Calculated properties

orthorhombic BiTeBr (space group Pnma, No. 62) | rVV10 | effective mass of electrons: 0.25 m_e [measured: BiTeBr (P3m1): electron mass = 0.16 m_e (in the basal plane, Shubnikov-de Haas oscillations)]
ordered W0.25Mo0.75O3, isolated sheet, isotropic in-plane strain of -2% | DFT-PBE | effective mass of electrons: 0.51 m_e
Zr3TiO8 (space group C222) | GLLB-SC | effective mass of electrons: 1.19 m_e
monoclinic InGa2BN4 (space group Pm, No. 6) | DFT-PBE | effective mass of electrons: 0.19 m_e
Cs2PbSnCl6 (space group P4/mmm) | DFT-PBE | effective mass of electrons: 0.25 m_e
Ba2ZrTiO6 (space group P4/mmm), -0.75% biaxial strain in the (001) plane | optB88-vdW | effective mass of electrons: 0.65 m_e
ScPb2TaO6 (space group Amm2), +3% biaxial strain in the (100) plane | DFT-PBE (remark: doubtful) | effective mass of electrons: 0.47 m_e
rhombohedral Cd3ZnSeTe3 (space group R3m, No. 160) | DFT-PBE | effective mass of electrons: 0.05 m_e
ZnSnO3 (space group C2/m) | DFT-PBE | effective mass of electrons: 0.23 m_e
h-BN (space group P63/mmc, No. 194), under uniaxial strain of -2.4% in the [1-100] direction | revPBE | effective mass of electrons: 0.54 m_e
tetragonal CaPbHfTiO6 (space group P-42c, No. 112) | DFT-PBE (remark: doubtful) | effective mass of electrons: 1.29 m_e
monoclinic ordered Sc0.5In0.5N (space group P2/m, No. 10) | DFT-PBE | effective mass of electrons: 0.30 m_e
rhombohedral LaFe3B4O12 (space group R32, No. 155), +1.5% (0001) biaxial strain | rSCAN (remark: not the ground state; doubtful) | effective mass of electrons: 6.71 m_e
monoclinic ordered Mg0.6Zn0.4O (space group C2/m, No. 12), (001) biaxial strain, ε_∥ = +1.6%, ε_⊥ = 0 | DFT-PBE | effective mass of electrons: 0.26 m_e
rhombohedral ordered Cd0.2Zn0.8S (space group R3m, No. 160), +2.4% (10-10) biaxial strain | DFT-PBE | effective mass of electrons: 0.16 m_e
orthorhombic Hf3SiO8 (space group Immm, No. 71), -0.75% (100) biaxial strain | DFT-r2SCAN | effective mass of electrons: 0.93 m_e